Calculated properties

r2SCAN run on monoclinic NaSbS2 [C2/c] finished: electronic permittivity by r2SCAN = 6.87
r2SCAN+rVV10 with independent particles and HSE06's gap, where absorption reaches 1 per μm run on Al3N5ZnZr [R3m] (remark: by direct transitions alone, 1.14 eV above the indirect gap) finished: photon energy at which absorption reaches 1 per μm = 3.60 eV
PBEsol run on ThB2C [Pmma] finished: energy of formation = -0.54 eV/atom
r2SCAN run on MgNi2Si2 [I4/mmm] finished: net moment = 0.00 μB/atom
r2SCAN run on MoNb2Si2 [P4/mbm] finished: density = 7.32 g/cm³, energy above competing phases = 36 meV/atom, cohesive energy = 6.15 eV/atom, states at Fermi level = 0.54 per eV per atom
rev-vdW-DF2 run on Hg3AsF6 [Immm] finished: density = 5.24 g/cm³, energy above competing phases = 36 meV/atom, states at Fermi level = 0.05 per eV per atom
r2SCAN+rVV10 run on Ba4Br6O [P6_3mc] finished: net moment = 0.00 μB/atom
HSE06 run on Cs2TiI6 (cesium titanium(IV) iodide) [Fm-3m] finished: computed least direct gap = 1.82 eV
r2SCAN+rVV10 run on CsSe4Zr2 [P2_1/m] finished: volume = 31.2 Å³/atom
r2SCAN run on Hf2Na2OSb2 [I4/mmm] finished: volume = 22.6 Å³/atom
r2SCAN run on CuErSi [P6_3/mmc] finished: density = 7.99 g/cm³, energy above competing phases = -57 meV/atom, states at Fermi level = 0.32 per eV per atom
HSE06 run on K2OSiTe2 [P2_1] finished: computed band gap = 3.30 eV
r2SCAN+U+rVV10 run on Br4MgMn [R-3m] finished: volume = 26.7 Å³/atom
r2SCAN+rVV10 run on rhombohedral germanium monotelluride, ISPIN = 1 finished: energy of formation = -0.04 eV/atom; vs measured: GeTe (R3m): formation enthalpy -49.5 kJ/mol (powder, 298 K)
r2SCAN run on NiScSi2 [Cmcm] finished: net moment = 0.00 μB/atom
r2SCAN run on CuH2Rh3 [R-3m] finished: volume = 9.7 Å³/atom
r2SCAN run on Li6O4 [C2/m], temperature: 300 finished: lattice thermal conductivity in its best direction at 300 K by the Boltzmann equation in r2SCAN = 8.09 W/(m K), mean lattice thermal conductivity with one isotope of each element at 300 K by the Boltzmann equation in r2SCAN = 6.83 W/(m K), share of the heat-carrying phonons' scattering that is by four-phonon collisions at 300 K by the Boltzmann equation in r2SCAN = 12 %, free path beyond which half of the heat is carried at 300 K by the Boltzmann equation in r2SCAN = 9.5 nm
rev-vdW-DF2 run on CuSr [P6_3/mmc] finished: energy of formation = -0.14 eV/atom
r2SCAN+D4 run on HSi [Pnma] finished: net moment = 0.00 μB/atom
r2SCAN+rVV10 run on Bi2PbRa2 [Immm] finished: energy of formation = -0.79 eV/atom
r2SCAN, from the optical spectrum run on AlFe16Si8Ti7 [Fm-3m] finished: plasma energy of the free electrons = 1.62 eV
Boltzmann equation in PET-MAD, on a structure that the potential relaxed and DFT didn't run on La2NBr3 [C2/c], temperature: 300 finished: mean lattice thermal conductivity at 300 K by the Boltzmann equation in a learned potential = 0.76 W/(m K), lattice thermal conductivity in its best direction at 300 K by the Boltzmann equation in a learned potential = 1.32 W/(m K), lattice thermal conductivity in its worst direction at 300 K by the Boltzmann equation in a learned potential = 0.42 W/(m K), ratio of the best direction's lattice thermal conductivity to the worst's at 300 K by the Boltzmann equation in a learned potential = 3.11, mean lattice thermal conductivity with one isotope of each element at 300 K by the Boltzmann equation in a learned potential = 0.77 W/(m K), mean width of the phonons, as a share of their frequency, at 300 K by the Boltzmann equation in a learned potential = 6.0 %
r2SCAN run on LiGaSnSe4 [I-4] finished: electronic permittivity by r2SCAN = 6.26
TASK run on alpha-LiMgP finished: computed excess of the least direct gap over the band gap in TASK = 1.65 eV